Simulation summary

tetragonal Ti2NbW3Al10 intermetallic (space group P4mm) was studied in DFT-LDA, where its density of states within about 0.4 eV of the Fermi level equals 0.504 states/eV per atom.
hexagonal Sc2H3P3O9 (space group P63/m) (+1.5% biaxial (0001) strain at constant perpendicular cell length) was studied in HSE06 hybrid DFT, where its calculated band gap equals 6.6 eV.
Pd (space group Fm-3m) was studied in DFT (PBE), where its volume equals 15 Å³ per atom. In the lab, Pd (Fm-3m) shows a volume of 14.75 Å³/atom (diffraction).
VMo2N3 (space group R32) was studied in DFT (PBE), where its density of states within about 0.2 eV of the Fermi level equals 0.547 states/eV per atom, its Drude plasma energy (mean over directions) equals 5.895 eV, its Drude plasma energy (in the basal plane) equals 5.601 eV, its Drude plasma energy (along c) equals 6.442 eV, its resistivity times mean free path, ρλ (mean over directions) equals 7.122 10⁻¹⁶ Ω m² and its resistivity times mean free path, ρλ (in the basal plane) equals 7.811 10⁻¹⁶ Ω m².